Simulation summary

| compound | symmetry | case | theory | remark | V/N [A^3/atom] | experiment |
|---|---|---|---|---|---|---|
| hexagonal La₂O₃ | P3̄m1, no. 164 | +1.6% (101̄0) biaxial strain | rVV10 | - | 17.1 | unstrained La2O3 (Ia-3): volume 18.62 Å³/atom (diffraction) |
| W₄TiHf | F4̄3m, no. 216 | - | PET-OMat-S (machine-learned potential) | - | 17.9 | - |
| WNi2 | Immm | - | HISS | - | 11.9 | - |
| PtZnSb | F4̄3m, no. 216 | - | PET-MAD-S 1.6 (machine-learned potential) | - | 19.7 | - |
| 3R β-CuCNS | R3m | - | LDA | - | 15.9 | CuCNS (Pbca): volume 16.53 Å³/atom (diffraction) |
| Ga₃Ir₃TiHf₂Mg₃ | Imm2, no. 44 | - | r2SCAN | - | 15.8 | - |
| MgZnSi | F-43m | - | BEEF-vdW | - | 19.2 | - |
| PbCaN₂ | I4̄2d, no. 122 | - | PBEsol | - | 17.1 | - |
| MoAs₂ | C2/m, no. 12 | ε_[001] = +3%, uniaxial | PBEsol | - | 16.8 | unstrained MoAs2 (C2): volume 16.77 Å³/atom (diffraction) |
| Ti5SnIn2O2 | I4/mmm | - | MACE-MPA-0 (machine-learned potential) | - | 15.9 | - |
| Ta3Mo5 | Fmmm | - | r2SCAN | - | 16.4 | - |
| CuFeHf₂ | Fm3̄m, no. 225 | - | HSE06 | - | 16.8 | - |
| Ir₂P₂TeS | P2₁, no. 4 | - | PET-OMat-S (machine-learned potential) | - | 17.2 | - |
| Fe₃Mn | P6₃/mmc, no. 194 | - | HSE06 | - | 14.0 | - |
| Hf2SnSb3 | P-4m2 | - | r2SCAN | - | 23.8 | - |
| ZnCd₃S₂Se₂ | R3m, no. 160 | - | PBEsol | - | 24.9 | - |
| Fe₃V | Pm3̄m, no. 221 | ε_[111] = -0.5%, uniaxial | SCAN | doubtful | 11.9 | - |
| YZrZnCd | I4/mmm | - | BLYP | - | 23.3 | - |
| Zr3Ti6CN2 | C2/m | - | LDA | - | 14.6 | - |
| Mg₇Se₂Te₅ | R3m, no. 160 | - | r2SCAN | - | 31.5 | - |
| Au₂InSb | P1, no. 1 | - | PET-OMAD-S (machine-learned potential) | - | 21.3 | - |
| In₂Zn₄YLaMg₂ | C222, no. 21 | - | rMS-RPBEl | - | 21.9 | - |
| MgSe | P2₁/m, no. 11 | at 1.5 GPa | LDA | - | 22.0 | - |
| WRu3 | P63/mmc | - | MACE-MPA-0 (machine-learned potential) | - | 14.5 | - |
| VCaO₂ | R3̄m, no. 166 | - | CHGNet 0.3.0 (machine-learned potential) | not the ground state | 12.4 | - |
| BaTiSe3 | P4mm | - | r2SCAN+D3(BJ) | - | 25.6 | - |
| SrGeF₆ | Fm3̄m, no. 225 | - | PBEsol | - | 18.6 | - |
| LuNa₃O₃ | Pm3̄m, no. 221 | - | HSE06 | - | 13.9 | - |
| NbLaBa₂O₆ | I4/m, no. 87 | - | MACE-MPA-0+D3(BJ) (machine-learned potential) | - | 16.4 | NbLaBa2O6 (C2/m): volume 16.10 Å³/atom (diffraction) |
| ZnCdS₂ | I4̄2d, no. 122 | - | rev-vdW-DF2 | - | 22.5 | - |
| α-VIr | Cmmm | -1% uniaxial strain along [100] | HSEsol | - | 13.1 | unstrained VIr (Cmmm): volume 13.67 Å³/atom (diffraction) |
| Ga₂IrCu | Fm3̄m, no. 225 | - | PET-OMAD-S (machine-learned potential) | - | 13.6 | - |